* h-zirconium ruthenium phosphide: AM05 formation energy -1.20 eV atom⁻¹
* PbGeSi4N8 (#6): MACE-MPA-0 (machine-learned potential) bulk modulus K 141 GPa
* GaSb (gallium antimonide) (#63): WC (remark: doubtful: it includes the strain energy of another functional's geometry) relative energy vs. the wurtzite polymorph 107.5 meV/atom
* RuPd3Pt2Si3 (#38): r²SCAN formation energy -0.63 eV atom⁻¹
* SrSiVSbO8 (P3): LDA+U volume per atom 12.5 Å³/atom
* ordered Mg0.4Cd0.6Se0.2S0.2Te0.6 (#20): r²SCAN unit-cell parameter a 6.324 Å, b lattice parameter 31.18 Å, length of lattice vector c 6.324 Å, D_calc 4.685 g/cm³, mean nearest-neighbor separation 2.689 Å
* MoMn2B4 (#71): PBEsol+DMFT largest paramagnetic-state d-shell local moment at long times 1.475 μ_B, maximum equal-time d-shell moment 2.341 μ_B
* TiVSi (#129): HISS (remark: doubtful: the cell is unstable against strain in DFT) C11 206.2 GPa, C12 227.8 GPa, C13 95.24 GPa, C33 412.3 GPa, C44 117.5 GPa
* ordered Hf0.75Zr0.25O2 (#115): r²SCAN (remark: doubtful) hole effective mass mh* harmonically averaged over directions 1.252 m0
* Ti3Mo4 (#139), biaxial ε∥ = +1.6%, (001) plane: vdW-DF N(E) within ~0.2 eV of EF 1.128 states/eV per atom
* ZrTaSnS6 (#8): TM N(E) within ~0.2 eV of EF 0.259 states/eV per atom
* V3Se4 (#2), +2.25% uniaxial deformation along [100]: MACE-MPA-0 (machine-learned potential) volume per atom 18.6 Å³/atom [experiment: unstrained V3Se4 (C2/m): volume 18.24 Å³/atom (diffraction)]